Calculated properties

DFT-PBEsol run on La2PdSi (lanthanum palladium silicide) in No. 38 finished: lowest zone-center optical phonon frequency (negative if imaginary) = 66.70 1/cm
rVV10 run on Ba2SrMg2Sb4 (barium strontium magnesium antimonide) in No. 12 (remark: doubtful: it includes the strain energy of another functional's geometry) finished: enthalpy of formation = -0.9 eV per atom
hybrid DFT (HSE06) run on CGe4 in No. 160, +1% biaxial strain in the (0001) plane finished: mean atomic volume = 19 Å³ per atom
PET-OMat-S (machine-learned potential) run on V2Mn3Al in Cmmm, -0.8% uniaxial strain along [100] finished: mean atomic volume = 12 Å³ per atom
DFT (r2SCAN) run on BeHgS2 (beryllium mercury sulfide) in No. 8, -0.75% biaxial strain in the (001) plane finished: unit cell dimension a = 12.34 Å, b lattice parameter = 3.677 Å, lattice constant c = 6.818 Å, ρ_calc = 5.932 g/cm³, mean nearest-neighbour distance = 2.211 Å, minimum first-shell coordination distance d_min of Hg = 2.499 Å
DFT-PBEsol run on intermetallic InSnCu4 in No. 216 finished: mean atomic volume = 15 Å³ per atom
DFT-PBEsol run on intermetallic PtRhAl2 in No. 119, on the lattice of PtNiAl2 finished: intrinsic resistivity at 300 K = 15 μΩ-cm
PET-OMAD-S (machine-learned potential) run on TaVSn2 in I4mm, at 2 GPa finished: lowest zone-center optical phonon frequency (negative if imaginary) = 71.66 1/cm
DFT-PBEsol run on ScAg2Ga2 in I4/mmm, on the lattice of YAg2Ga2 finished: lowest zone-center optical phonon frequency (negative if imaginary) = 56.03 1/cm
PBEsol+DMFT run on AsN2SbTi4 in No. 187 finished: largest paramagnetic-state d-shell local moment at long times = 0.141 Bohr magnetons, largest unscreened (instantaneous) d-shell local moment = 1.576 Bohr magnetons, m*/m_band = 1.173
rVV10 run on FeSi-type RuSi in No. 198, -1.5% uniaxial strain along [001] finished: energy difference ΔE with respect to the unstrained lattice = 1.658 meV atom⁻¹, uniaxial stress (+ tensile, − compressive) = -2.679 GPa
hybrid DFT (HSE06) run on intermetallic V2MoIr in No. 225 finished: average DOS within approximately ±0.2 eV of the Fermi level = 0.838 states/eV per atom, shear modulus (VRH average) = 132.2 GPa, Young's modulus (Voigt–Reuss–Hill average) = 343.6 GPa, elastic constant C11 = 477.9 GPa, elastic constant C12 = 189.9 GPa, elastic constant C44 = 124.9 GPa
hybrid DFT (HSE06) run on La3In2Ge (lanthanum indium germanide) in No. 164 finished: lowest zone-center optical phonon frequency (negative if imaginary) = 55.69 1/cm
MEAM (force field) run on L10 PtV, -2% uniaxial strain along [001] finished: lowest zone-center optical phonon frequency (negative if imaginary) = 314.3 1/cm
DFT (r2SCAN) run on Ce2O2S in P-3m1 finished: net magnetic moment μ = 0.4 μ_B/atom
DFT-PBEsol run on SrCaAuP in F-43m finished: mean atomic volume = 24 Å³ per atom
DFT-PBEsol run on Lu3CuO6 (lutetium copper oxide) in No. 2 (remark: doubtful) finished: directionally averaged hole effective mass (harmonic mean) = 1.244 m0
MACE-MPA-0 (machine-learned potential) run on NiMo3Se8 (nickel molybdenum selenide) in No. 148 finished: enthalpy of formation = -0.2 eV per atom
DFT-PBEsol run on ordered Cd0.25Zn0.75O in No. 166 finished: unit cell dimension a = 3.081 Å, lattice constant c = 30.51 Å, ρ_calc = 7.400 g/cm³, mean nearest-neighbour distance = 2.163 Å
PBEsol+SOC run on SrZn2P2 in P-3m1 finished: calculated direct band gap = 0.870 eV [experiment: smallest direct gap 1.89 eV (powder, diffuse reflectance)]
hybrid DFT (HSE06) run on ordered Zn0.5Cd0.25Hg0.25S0.75Se0.25 in No. 38 finished: enthalpy of formation = -0.7 eV per atom
GLLB-SC run on ordered Cd0.5Hg0.25Zn0.25Te in No. 156 finished: electron effective mass m* = 0.05 m0
hybrid DFT (HSE06) run on Cu5Ag in P2/m finished: calculated energy gap = 0.0 eV
optPBE-vdW run on S2SeZn3 in No. 160 finished: mean atomic volume = 22 Å³ per atom